Computed values

| formula | space group | system | theory | result | observed |
|---|---|---|---|---|---|
| Pb(OH)$_{2}$ | P-3m1, trigonal | - | DFT-HSE06 | calculated smallest direct gap 4.23 eV | - |
| TaTeF$_{2}$ | Immm, orthorhombic | (100)-oriented surface | r²SCAN+rVV10 | semi-local DFT ionization potential (IP) 5.34 eV; semi-local DFT electron affinity (EA) 4.74 eV | - |
| W$_{2}$CoB$_{2}$ | Immm, orthorhombic | - | DFT-r2SCAN | heat of formation -0.42 eV atom⁻¹ | - |
| CdI2-type MgI$_{2}$ | - | (0001)-oriented surface | r²SCAN+rVV10 | specific surface energy 0.10 J m⁻² | - |
| orthorhombic As2NdNi2 | Pnma, No. 62 | - | DFT-PBEsol | cell volume per atom 16.8 Å³ per atom | As2NdNi2 (P4/nmm): volume 16.15 Å³/atom (diffraction) |
| Lu2Ru2Al | Immm | - | DFT-r2SCAN | theoretical density 10.09 g/cm³; formation energy ΔE$_{cp}$ relative to the most competing phases 15 meV per atom; energy of cohesion 5.51 eV atom⁻¹; total DOS at the Fermi energy 0.70 per eV per atom | - |
| LaRhGe | Pnma, orthorhombic | - | DFT-PBEsol | theoretical density 8.83 g/cm³; total DOS at the Fermi energy 0.30 per eV per atom | - |
| Sc3Si5 on Si, 1/3 Al in plane 1, doped to 3 × 10²⁰ cm⁻³ | - | - | VASP (PBE) | n-type SBH 0.270 eV; E$_{F}$ depth into the slab bands 0.00 eV; log₁₀ ρ$_{c}$ (p-type) -8.82 Ω cm² | - |
| LiBeN | P4/nmm, tetragonal | - | DFT-r2SCAN | theoretical density 2.32 g/cm³; formation energy ΔE$_{cp}$ relative to the most competing phases 31 meV per atom; energy of cohesion 4.36 eV atom⁻¹ | - |
| Ca$_{2}$InN | Cmcm, orthorhombic | - | r²SCAN+rVV10 | heat of formation -0.87 eV atom⁻¹ | - |
| Pd/Pd(100) (ε = −2%, T = 358 K, F = 0.001 ML/s) | - | - | VASP (PBE) | E$_{diff}$ (terrace) 0.698 eV; log₁₀ of the nucleation density in islands/cm² 12.32; proportion of seed left uncovered after 1 monolayers 32.7 %; atoms incorporated in the seed via site exchange 0.0 % | - |
| IrF$_{3}$ | C2/m, monoclinic | (001)-oriented surface | r²SCAN+rVV10 | VBM depth below vacuum 6.84 eV | - |
| LiCaN | Pnma | - | DFT-HSE06 | calculated smallest direct gap 2.40 eV | - |
| Sr$_{4}$PCl$_{5}$ | Immm, orthorhombic | - | r²SCAN+rVV10 | theoretical density 3.11 g/cm³; formation energy ΔE$_{cp}$ relative to the most competing phases 23 meV per atom; energy of cohesion 4.32 eV atom⁻¹ | - |
| ThCr2Si2-type LaNi$_{2}$As$_{2}$ | - | - | DFT-r2SCAN | calculated band gap 0.00 eV | - |
| Bi2MnO6 | P312 | - | a learned potential, harmonic, on a structure that the potential relaxed and DFT didn't | wavenumber of the lowest-lying q = 0 optical phonon computed with an ML potential (negative for an unstable mode) 92 cm⁻¹; highest Γ-point phonon frequency without LO-TO splitting (machine-learning potential) 615 cm⁻¹; lowest cell-doubling zone-boundary phonon frequency (MLIP, imaginary modes shown as negative) 39 cm⁻¹; frequency of the most unstable phonon mode with a machine-learned interatomic potential (negative, or 0 if all modes are stable) 0 cm⁻¹; highest phonon wavenumber calculated with a machine-learning force field 647 cm⁻¹; mean phonon frequency ⟨ω⟩ (MLIP) 337 cm⁻¹ | - |